First-principles data

| Formula | Symmetry | Case | Functional | Remark | Result | experimental value |
|---|---|---|---|---|---|---|
| Ti2VCN2 | Imm2 | - | PET-OMAD-S (machine-learned potential) | without LO-TO splitting | highest zone-center phonon frequency 694 cm⁻¹ | - |
| GeHfO4 | P6_3mc | - | r2SCAN+D3(BJ) | - | volume 25 Å³ per atom | GeHfO4 (I41/a): volume = 10.34 Å³/atom (diffraction) |
| In2O (indium suboxide) | Pn-3m | - | DFT (PBEsol) | doubtful | density 6.412 g/cm³ | In2O (phase not stated): density = 6.99 g/cm³ |
| CaCu5-type lanthanum pentanickel | P6/mmm | -0.5% biaxial strain in the (0001) plane | DFT (PBEsol) | - | density of states within about 0.2 eV of the Fermi level 1.001 states/eV per atom; spin polarisation near the Fermi level -25.84 %; largest spin moment on one atom 0.307 μB; energy relative to the unstrained cell 0.630 meV/atom; mean in-plane stress, positive in tension -1.387 GPa | - |
| HfZrNbN3 | Imm2 | +1.5% biaxial strain in the (100) plane | DFT (PBE) | - | longest distance from Zr to its first shell of neighbours 2.323 Å; strain normal to the (100) plane -1.050 % | - |
| AgIn3As2Se2 | P-4m2 | - | DFT (PBEsol) | doubtful | elastic constant C44 24.36 GPa; Poisson's ratio (Hill average) 0.354; longitudinal speed of sound in a polycrystal 3.721 km/s; transverse speed of sound in a polycrystal 1.771 km/s; elastic Debye temperature 195.8 K | - |
| Ga3Sb3N4As2 | Cm | - | DFT (PBE) | - | mean distance from the Sb site to its first shell of neighbours 2.322 Å | - |
| CoAuSn2 | P-3m1 | - | AM05+SOC | - | density of states within about 0.2 eV of the Fermi level 0.561 states/eV per atom; mean Fermi velocity 6.042 10⁵ m/s | - |
| Cs3Rb3O2Br2 | Fmmm | -1.5% biaxial strain in the (001) plane | SevenNet-l3i5 (machine-learned potential) | - | energy relative to the unstrained cell 1.916 meV/atom; mean in-plane stress, positive in tension -0.558 GPa | - |
| Na4Zn4AsP3 | P-43m | - | HSE06@PBE | - | calculated smallest direct gap 0.961 eV | - |
| YCo5 | P6/mmm | -0.5% biaxial strain in the (10-10) plane | MACE-MPA-0 (machine-learned potential) | - | energy relative to the unstrained cell 0.486 meV/atom; mean in-plane stress, positive in tension -1.127 GPa | - |
| WMo | Cmmm | -1% biaxial strain in the (001) plane | DFT (PBE) | - | volume 16 Å³ per atom | - |
| ZrTiN2 | P4/mmm | +1.5% biaxial strain in the (100) plane | DFT (PBE) | - | density of states within about 0.2 eV of the Fermi level 0.442 states/eV per atom; mean Fermi velocity 6.924 10⁵ m/s; energy relative to the unstrained cell 7.593 meV/atom; mean in-plane stress, positive in tension 7.378 GPa | - |
| Sr2SnTiO6 | P4/mmm | - | DFT (r2SCAN) | - | density 5.708 g/cm³; mean distance to the nearest neighbour 2.131 Å; lattice constant a 3.999 Å; lattice constant c 7.966 Å; mean distance from the Sn site to its 6 nearest neighbours 2.019 Å | - |
| Ti3Hf3C4Si2 | P3m1 | - | AM05 | - | formation energy -0.9 eV per atom | - |
| Li4Ti2SiGeO10 | P-4m2 | - | HSEsol | - | calculated smallest direct gap 5.646 eV | - |
| HfTaMoC3 | P-3m1 | P-3m1 order with 33% unlike pairs | MACE-MPA-0 (machine-learned potential) | - | bulk modulus 330 GPa | - |
| In2GaPAs2 | Cm | -1% biaxial strain in the (001) plane | DFT (PBEsol) | - | energy relative to the unstrained cell 1.727 meV/atom; mean in-plane stress, positive in tension -1.105 GPa | - |
| Ta2Nb2C3Si | R3m | +1.5% uniaxial strain along [0001], other dimensions held | DFT-LDA | - | density of states within about 0.2 eV of the Fermi level 0.512 states/eV per atom; energy relative to the unstrained cell 3.225 meV/atom; uniaxial stress, positive in tension 5.638 GPa | - |
| CSi3 | P3m1 | +1% uniaxial strain along [0001] | DFT (PBE) | - | lowest optical phonon at the zone centre (negative if imaginary) 139.8 cm⁻¹ | - |
| CoAgCu2Al6 | P3m1 | +2.25% shear strain between [1-100] and [11-20] | DFT (PBEsol) | - | mean distance to the nearest neighbour 2.417 Å; shortest distance from Al to its first shell of neighbours 2.348 Å; longest distance from Al to its first shell of neighbours 3.098 Å | - |
| CdSe | Fm-3m | - | DFT (PBE) | - | mean Fermi velocity 4.081 10⁵ m/s; shear modulus (Hill average) 26.81 GPa; Young's modulus (Hill average) 70.09 GPa; elastic constant C11 102.3 GPa; elastic constant C12 39.69 GPa; elastic constant C44 24.16 GPa | CdSe (P63mc): shear modulus = 15 GPa (polycrystal, 298 K), Young's modulus = 50 GPa |
| HfTiVN3 | I4mm | +2.4% biaxial strain in the (001) plane | DFT (r2SCAN) | - | lattice constant a 3.121 Å; lattice constant c 12.91 Å; density 8.431 g/cm³; mean distance to the nearest neighbour 2.063 Å; shortest distance from V to its first shell of neighbours 2.031 Å; longest distance from V to its first shell of neighbours 2.263 Å | - |
| CoPd2NiGe4 | Pm | at 6 GPa | DFT-LDA | - | longest distance from Co to its first shell of neighbours 2.878 Å; change in volume -3.291 % | - |
| NbZrTaS6 | P3m1 | - | DFT (PBE) | - | density of states within about 0.2 eV of the Fermi level 0.294 states/eV per atom | - |
| Bi2As4Se6Te3 | - | 2D form | RPBE | - | ionization potential 5.6 eV | - |
| AuCl (gold(I) chloride) | P4_2/ncm | - | DFT-LDA | - | elastic constant C33 22.48 GPa; elastic constant C44 8.79 GPa; Poisson's ratio (Hill average) 0.342 | - |
| hexagonal Ge2Sb2Te5 | P-3m1 | - | GW (G0W0@PBE) | - | calculated band gap 0.4 eV | optical gap = 0.5 eV (hexagonal) |
| TaW3O8 | Pmmm | - | revTPSS | - | density of states within about 0.4 eV of the Fermi level 0.388 states/eV per atom | - |
| WMoTe4 | P-6m2 | - | HSE06@PBE | - | calculated band gap 1.1 eV | - |
| FeCoNi | I4mm | - | DFT (PBEsol) | - | Drude plasma energy (along c) 5.704 eV; resistivity times mean free path, ρλ (mean over directions) 6.322 10⁻¹⁶ Ω m²; resistivity times mean free path, ρλ (in the basal plane) 5.681 10⁻¹⁶ Ω m²; resistivity times mean free path, ρλ (along c) 8.164 10⁻¹⁶ Ω m² | - |
| HfO2 | P42/nmc | +1.5% biaxial strain in the (001) plane | DFT (PBEsol) | doubtful | lowest optical phonon at the zone centre (negative if imaginary) 39.26 cm⁻¹ | - |